Crystal & Symmetry & System & measured & Functional & Result \\
\hline
Rb$_2$GeS$_3$ & C2/m & - & - & r²SCAN+rVV10 & shear modulus 7 GPa; Young's modulus 19 GPa \\
BiIrO4 & C2/c & (11-1) surface & - & DFT (r2SCAN) & surface energy 1.02 J/m² \\
Pr$_2$Ga$_2$Ge & Immm & - & - & DFT (r2SCAN) & formation energy -0.64 eV per atom \\
Lu2Si2O7 & C2/m & - & thermal conductivity 4.4 W/(m K) (295 K), thermal conductivity 8.7 W/(m K) (polycrystal, 295 K, steady-state thermoreflectance) & DFT (r2SCAN) & lattice thermal conductivity along a at 300 K by the Boltzmann equation in r2SCAN 11.00 W/(m K); lattice thermal conductivity along b at 300 K by the Boltzmann equation in r2SCAN 7.20 W/(m K); lattice thermal conductivity along c at 300 K by the Boltzmann equation in r2SCAN 9.41 W/(m K); free path beyond which half of the heat is carried at 300 K by the Boltzmann equation in r2SCAN 72.7 nm; mean lattice thermal conductivity with one isotope of each element at 300 K by the Boltzmann equation in r2SCAN 9.30 W/(m K); share of the heat-carrying phonons' scattering that is by four-phonon collisions at 300 K by the Boltzmann equation in r2SCAN 10.3 % \\